| Crystal | Space group | System | Functional | Result | expt. |
|---|---|---|---|---|---|
| Al₂Sc₅N₇ | C2/m, no. 12 | neutral N monovacancy (V_N) (site 2 of 4), 42-atom cell | vdW-DF-cx | computed largest E_g near the Fermi energy 0.446 eV; computed gap between the highest occupied and lowest unoccupied levels 0.000 eV | - |
| rocksalt cadmium sulphide | - | - | revPBE | computed largest E_g near the Fermi energy 0.346 eV; computed gap between the highest occupied and lowest unoccupied levels 0.346 eV | CdS (P63mc): band gap = 2.4 eV (295 K) |
| ordered Mg₀.₅Zn₀.₅O | P3m1, no. 156 | In-for-Zn substitution (In_Zn) (site 1 of 2), 1 in 8 | GGA-PBEsol | computed largest E_g near the Fermi energy 1.133 eV; computed gap between the highest occupied and lowest unoccupied levels 0.000 eV | Mg0.5Zn0.5O (alloy): band gap = 4.5 eV (film) |
| LaBiFe2O6 | R3 | Co substituting for Fe (site 1 of 2), 1 in 6 | HSE | computed largest E_g near the Fermi energy 2.207 eV; computed gap between the highest occupied and lowest unoccupied levels 2.207 eV; total magnetic moment per cell 1 Bohr magnetons; max. atomic spin moment m_s 4.129 Bohr magnetons | undoped LaBiFe2O6 (orthorhombic perovskite, Pnma): band gap = 2.17 eV (ceramic, UV-Vis-NIR diffuse reflectance) |
| Sb₂FeGaO₆ | R3, no. 146 | Ge-for-Sb substitution (Ge_Sb) (site 2 of 2), 1 in 6 | HSEsol | computed largest E_g near the Fermi energy 1.468 eV; computed gap between the highest occupied and lowest unoccupied levels 1.468 eV; total magnetic moment per cell 14 Bohr magnetons; max. atomic spin moment m_s 4.175 Bohr magnetons | - |
| In₂ZnGeO₆ | R3̄, no. 148 | - | GGA-PBE | computed largest E_g near the Fermi energy 1.155 eV; computed gap between the highest occupied and lowest unoccupied levels 1.155 eV | - |
| SnGeSi2O8 | Cmm2 | neutral O vacancy (next to 1 Ge and 2 Si), 24-atom cell | HSE06@PBE | computed largest E_g near the Fermi energy 3.077 eV; computed gap between the highest occupied and lowest unoccupied levels 3.077 eV | - |
| aluminum nitride | - | - | HSE06@PBE | computed largest E_g near the Fermi energy 5.601 eV; computed gap between the highest occupied and lowest unoccupied levels 5.601 eV | band gap = 6.0 eV (hexagonal) |
| ordered In₀.₆Al₀.₄As | R3m, no. 160 | neutral In-on-Al antisite defect (In_Al) (site 1 of 2), 40-atom cell | r²SCAN | computed largest E_g near the Fermi energy 0.714 eV; computed gap between the highest occupied and lowest unoccupied levels 0.714 eV | - |
| GaAl2N3 | P63mc | Zn substituting for Ga, 1 in 8 | RPBE+D3 | computed largest E_g near the Fermi energy 2.895 eV; computed gap between the highest occupied and lowest unoccupied levels 0.000 eV | GaAl2N3 (alloy, P63mc): band gap = 4.87 eV (film, optical transmittance and reflectance) |
| Ga₃PAs₂ | P3m1, no. 156 | Ge-for-P substitution (Ge_P) (site 1 of 2), 1 in 6 | HSE | computed largest E_g near the Fermi energy 1.553 eV; computed gap between the highest occupied and lowest unoccupied levels 0.000 eV | - |
| ordered Ga₀.₅Al₀.₅Sb | R3m, no. 160 | - | PBE+D3(BJ) | computed largest E_g near the Fermi energy 0.336 eV; computed gap between the highest occupied and lowest unoccupied levels 0.336 eV | - |
| tungstenite (tungsten disulphide) | P6₃/mmc, no. 194 | - | HSE06@PBE | computed largest E_g near the Fermi energy 1.497 eV; computed gap between the highest occupied and lowest unoccupied levels 1.497 eV | band gap = 1.4 eV (indirect, bulk) |
| BiSbSeTe2 | C2/m | Br substituting for Te (next to 1 Bi and 2 Sb), 12.5% Br | r2SCAN+D3(BJ) | computed largest E_g near the Fermi energy 0.220 eV; computed gap between the highest occupied and lowest unoccupied levels 0.000 eV | - |
| GaInO₃ | P1, no. 1 | Hg-for-Ga substitution (Hg_Ga) (4-fold site), 1 in 6 | GGA-PBE | computed largest E_g near the Fermi energy 0.677 eV; computed gap between the highest occupied and lowest unoccupied levels 0.000 eV | undoped GaInO3 (β-Ga2O3 type, C2/m): band gap = 3.3 eV (approximate) |
| ordered Ge₁.₅Si₁.₅N₄ | Pm, no. 6 | - | HSE06+D3(BJ) | computed largest E_g near the Fermi energy 4.586 eV; computed gap between the highest occupied and lowest unoccupied levels 4.586 eV | - |
| InScO₃ | P6₃/mmc, no. 194 | neutral Sc-on-In antisite defect (Sc_In), 30-atom cell | GGA-PBE | computed largest E_g near the Fermi energy 2.397 eV; computed gap between the highest occupied and lowest unoccupied levels 2.397 eV | - |
| ordered CuIn₀.₅Al₀.₅O₂ | R3̄m, no. 166 | - | r²SCAN | computed largest E_g near the Fermi energy 1.031 eV; computed gap between the highest occupied and lowest unoccupied levels 1.031 eV | - |
| Al₃As₂Sb | P3m1, no. 156 | - | PBE+D3 | computed largest E_g near the Fermi energy 0.688 eV; computed gap between the highest occupied and lowest unoccupied levels 0.688 eV | - |
| B2 cesium iodide | - | - | HSE | computed largest E_g near the Fermi energy 4.676 eV; computed gap between the highest occupied and lowest unoccupied levels 4.676 eV | band gap = 6.37 eV |
| In3GaSe4 | P3m1 | neutral H interstitial, 32-atom cell | LDA | computed largest E_g near the Fermi energy 0.272 eV; computed gap between the highest occupied and lowest unoccupied levels 0.000 eV | - |
| ordered Ge₀.₅Si₂.₅N₄ | Pm, no. 6 | - | GFN1-xTB (tight binding) | computed largest E_g near the Fermi energy 3.912 eV; computed gap between the highest occupied and lowest unoccupied levels 3.912 eV | - |
| thoria | I4/mmm, no. 139 | N-for-O substitution (N_O), under -2% of biaxial strain in the (001) plane, 1 in 16 | HSE06+D3(BJ) | computed largest E_g near the Fermi energy 4.654 eV; computed gap between the highest occupied and lowest unoccupied levels 0.000 eV; total magnetic moment per cell 1 Bohr magnetons; max. atomic spin moment m_s 0.659 Bohr magnetons | undoped ThO2 (fluorite, Fm-3m): band gap = 6.0 eV |
| aluminum antimonide | Cmc2₁, no. 36 | neutral Sb interstitial (Sbᵢ), under +1.2% of biaxial strain in the (11-20) plane, 32-atom cell | GGA-PBEsol | computed largest E_g near the Fermi energy 0.354 eV; computed gap between the highest occupied and lowest unoccupied levels 0.000 eV | undoped AlSb (F-43m): band gap = 1.63 eV (300 K, bulk) |
| SnPb₂S₂Se | P3m1, no. 156 | under +1% of biaxial strain in the (0001) plane | HSE06@PBE | computed largest E_g near the Fermi energy 0.473 eV; computed gap between the highest occupied and lowest unoccupied levels 0.473 eV | - |
| scheelite-type CaMoO4 | I41/a | N substituting for O, 12.5% N | GGA-PBEsol | computed largest E_g near the Fermi energy 2.010 eV; computed gap between the highest occupied and lowest unoccupied levels 0.280 eV | undoped CaMoO4 (tetragonal scheelite, I41/a): band gap = 4.5 eV (single crystal, optical absorption) |
| ZrO2 | P42/nmc | Hf substituting for Zr, 1 in 8 | vdW-DF | computed largest E_g near the Fermi energy 3.989 eV; computed gap between the highest occupied and lowest unoccupied levels 3.989 eV | undoped ZrO2 (tetragonal, P42/nmc): band gap = 5.8 eV |
| wurtzite CdTe | P63mc | Al substituting for Cd, 25% Al | GGA-PBE | computed largest E_g near the Fermi energy 0.203 eV; computed gap between the highest occupied and lowest unoccupied levels 0.000 eV | CdTe (P63mc): band gap = 1.47 eV (film, UV-Vis absorption) |
| ordered SnS₁.₅Se₀.₅ | P1̄, no. 2 | - | HSE03 | computed largest E_g near the Fermi energy 1.310 eV; computed gap between the highest occupied and lowest unoccupied levels 1.310 eV | - |
| Zn₆S₅Te | Cm, no. 8 | - | LDA | computed largest E_g near the Fermi energy 0.576 eV; computed gap between the highest occupied and lowest unoccupied levels 0.576 eV | - |
| W3MoSSe7 | P3m1 | neutral Se vacancy (site 7 of 7), 36-atom cell | PBE+D3(BJ) | computed largest E_g near the Fermi energy 0.599 eV; computed gap between the highest occupied and lowest unoccupied levels 0.599 eV | - |
| kesterite-type copper zinc tin sulfide | - | - | LDA | computed largest E_g near the Fermi energy 0.220 eV; computed gap between the highest occupied and lowest unoccupied levels 0.120 eV | - |